ordered InP₀.₅As₀.₅ [#31], +0.75% shear deformation between [010] and [001]; HSE06; computed energy gap: 0.91 eV
Zr₂SiN₄ [#122]; HSE06@PBE; computed smallest valence-to-conduction band gap at the same k-point: 2.794 eV
CuBiS2 [Pnma], +1.5% uniaxial strain along [100]; PBE; harmonic mean of the directional hole effective masses: 3.836 m₀; E_strained − E_unstrained: 0.896 meV/atom; uniaxial stress (tension positive): 0.924 GPa
Mn₆GaBi [#187]; LDA (remark: doubtful); volume: 12.4 Å³ per atom
K₂WO₄ [#12], +1.6% (001) biaxial strain, out-of-plane dimension fixed; PBEsol; CBM effective mass: 0.59 m₀
In2PSb [R3m]; PBEsol; density of states at the Fermi level: 0.039 states/eV per atom
Sr2TiBiO6 [P4/mmm]; LDA; D_calc: 6.523 g/cc; average distance from each atom to its closest neighbor: 2.140 Å; lattice parameter along the a axis: 5.740 Å; cell length c: 4.081 Å; ⟨d_NN⟩ (Bi site, 6-fold coordination): 2.113 Å
Bi₂SSeTe [#160]; LDA (remark: doubtful: the gap is so narrow that the bands may be inverted); CBM effective mass: 0.21 m₀
w-BN; LAK; computed energy gap: 6.27 eV; vs experimental value: BN (hexagonal, P63/mmc): band gap = 6.4 eV (approximate)
Ti₃Cr₂N₅ [#12]; MACE-MPA-0 (machine-learned potential); volume: 9.0 Å³ per atom
YCrIr₃B [#191]; PBE; magnetic moment: 0.00 μ_B/atom
rutile-type FeF₂; r2SCAN (remark: not the ground state); magnetic moment: 1.33 μ_B/atom; vs experimental value: FeF2 (amorphous): saturation moment per atom = 1.3 μB (film, approximate; saturated at high field, below 21 K, magnetization)
L10 MnPd [P4/mmm], +4.5% shear strain between [100] and [001]; PBE; average distance from each atom to its closest neighbor: 2.676 Å; shortest center-to-vertex distance in the Mn coordination polyhedron: 2.676 Å; longest Mn bond length in the first coordination shell: 2.849 Å
TaNbCo6 [P4/mmm], +2% uniaxial strain along [100]; MACE-MPA-0 (machine-learned potential); E_strained − E_unstrained: 3.177 meV/atom; uniaxial stress (tension positive): 4.195 GPa
V₂TaMoS₈ [#187]; PBE+D3(BJ); electronic density of states near the Fermi level (within about 0.4 eV): 0.400 states/eV per atom; spin polarization P close to the Fermi level: -18.99 %; maximum atom-resolved spin moment: 0.786 μB
BaCd₄La [#216]; PBEsol+SOC; electronic density of states near the Fermi level (within about 0.2 eV): 0.679 states/eV per atom
TiS₂ [#164]; PBE+D3(BJ); volume: 18.0 Å³ per atom; vs experimental value: volume = 19.14 Å³/atom (diffraction)
TiSi [#65]; PBEsol; frequency of the lowest Γ-point optical mode (negative values denote imaginary frequencies): 143.5 cm^-1
Pb₂HfSnO₆ [#25]; PBE; CBM effective mass: 0.34 m₀
VZr7N8 [P-3m1], on the lattice of VMo7N8; PBEsol; electronic density of states near the Fermi level (within about 0.4 eV): 0.435 states/eV per atom; spin polarization P close to the Fermi level: 1.18 %; maximum atom-resolved spin moment: 0.530 μB
Ag5NiSn2 [Pmm2]; PBEsol; Θ_D (elastic): 228.1 K
Cu₂InAlO₄ [#10]; PBEsol; bulk elastic modulus: 155 GPa
Hf6Ni16Ge7 [Fm-3m]; PBE; maximum atom-resolved spin moment: 0.000 μB
RbAgS [P4/nmm]; RPBE; volume: 28.6 Å³ per atom
HfCl4 [P2/c], +1% uniaxial strain along [001]; GLLB-SC (remark: doubtful); harmonic mean of the directional hole effective masses: 1.816 m₀
Ta₂Nb₂AsP₃ [#8], under biaxial strain of +1.2% in the (010) plane; optB88-vdW; volume: 16.8 Å³ per atom
NaRhO₂ [#227]; PBE (remark: without LO-TO splitting); highest phonon wavenumber at q = 0 (without LO–TO splitting): 506 cm^-1
Ti₆AlInC₂ [#51], under biaxial strain of -1.5% in the (100) plane; PET-OMat-S (machine-learned potential); volume: 14.6 Å³ per atom
CuZn₂GaSe₄ [#160], +2% (0001) biaxial strain, out-of-plane dimension fixed; PBEsol; electronic density of states near the Fermi level (within about 0.2 eV): 0.232 states/eV per atom; E_strained − E_unstrained: 7.982 meV/atom; average in-plane stress (tensile positive): 2.780 GPa
CdHgSTe [#123]; r2SCAN; volume: 24.6 Å³ per atom
ScTaC2 [P63/mmc], -0.5% biaxial strain in the (11-20) plane; PET-OMat-S (machine-learned potential); volume: 11.8 Å³ per atom
ordered MoS₀.₅Se₁.₅, two-dimensional structure; PBE (remark: doubtful); ionization energy: 5.64 eV